- rhombohedral ordered In0.75Ga0.25P (No. 160): DFT-PBEsol ΔEf -0.23 eV per atom
- L10 IrMn: MACE-MPA-0 (machine-learned potential) mean atomic volume 13.7 Å³/atom; vs experiment: volume = 13.53 Å³/atom (diffraction)
- monoclinic ordered ReS1.25Se0.75 (No. 6): PBE+D3(BJ) mean atomic volume 18.1 Å³/atom
- Ni2In-type Cu2In: DFT-PBE ΔEf 0.08 eV per atom; vs experiment: formation enthalpy = -24 kJ/mol (η)
- orthorhombic Al3NP2 (No. 21), +2% strain applied along the [100] axis: DFT-PBEsol strain energy 2.283 meV/atom, axial stress under uniaxial loading (tensile positive) 2.308 GPa
- rhombohedral lanthanum iron oxide, NSP calculation: DFT (LDA) (remark: doubtful: it includes the strain energy of another functional's geometry) energy difference E − E(FM start) 158.4 meV per Fe atom
- SiSn (Fm-3m), +1.5% biaxial strain in the (001) plane, other dimensions held: MACE-MPA-0 (machine-learned potential) strain energy 4.819 meV/atom, average in-plane stress (tensile positive) 2.197 GPa
- hexagonal dinickel silicide: DFT-PBEsol density of electronic states g(E) within roughly 0.2 eV on either side of the Fermi level 0.586 states/eV per atom